Computed values

rhombohedral GeBi₂Te₄ (R-3m), uniaxial strain ε = -1.2% along [11-20] by rVV10 → conduction-band effective mass 0.12 m₀
YAgSe2 (R-3m) by LAK → conduction-band effective mass 0.81 m₀
tetragonal Sr₄Bi₂Se (I4/mmm) by HSE → conduction-band effective mass 0.07 m₀
CuAu-ordered InGaP2 (P-4m2) by GGA-PBEsol → conduction-band effective mass 0.08 m₀; vs measured: InGaP2 (alloy, F-43m): electron mass = 0.092 m_e (film, optically detected cyclotron resonance)